Computed values

HSE06 hybrid DFT run on Mo₆As₅P in P6̄2m finished: calculated VBM–CBM gap = 0.00 eV
HSE06 hybrid DFT run on BeO₂ in Pa3̄ finished: calculated VBM–CBM gap = 6.38 eV
HISS+SOC run on CsKRb₂Li₄Te₄ in I4mm finished: calculated VBM–CBM gap = 3.11 eV
HSE06 hybrid DFT run on V₃Te in Pm3̄m finished: calculated VBM–CBM gap = 0.00 eV
rVV10 run on SbS₂ in C2/m finished: calculated VBM–CBM gap = 1.02 eV
BLYP run on InAl3As4 in P-43m finished: calculated VBM–CBM gap = 0.82 eV
HISS run on SiS₂ in Pna2₁ finished: calculated VBM–CBM gap = 4.78 eV
GLLB-SC run on AlN, uniaxial strain ∥ [0001]: -2% finished: calculated VBM–CBM gap = 6.49 eV; vs experiment: unstrained AlN (P63mc): band gap 6.1 eV
HISS run on SbRh₃ in Pm3̄m, (001) plane strained biaxially by -1.2% finished: calculated VBM–CBM gap = 0.00 eV
DD-r2SCANH run on MgZn₃Se₃Te in P3m1, (112̄0) plane strained biaxially by -1% finished: calculated VBM–CBM gap = 1.95 eV
PBEsol+SOC run on Ti3Ir2CoAl3 in P-62m finished: calculated VBM–CBM gap = 0.00 eV
PBEsol+DMFT run on MgRuIrSn in Imm2 finished: calculated VBM–CBM gap = 0.00 eV
HSE06 hybrid DFT run on ScNbO₄ in I4₁/a finished: calculated VBM–CBM gap = 4.95 eV; vs experiment: ScNbO4 (P2/c): optical gap 4.8 eV (from a fit with excitons, not a Tauc plot, at room temperature, by diffuse reflectance, on a powder)
HSE06 hybrid DFT run on Sr₂AgP in R3̄m finished: calculated VBM–CBM gap = 1.02 eV
HSE06 hybrid DFT run on Mg2ZnCd3S2Se4 in P1 finished: calculated VBM–CBM gap = 2.52 eV
MGGAC run on Ti₂HgCl₄ in C2/m, under 2 GPa finished: calculated VBM–CBM gap = 0.00 eV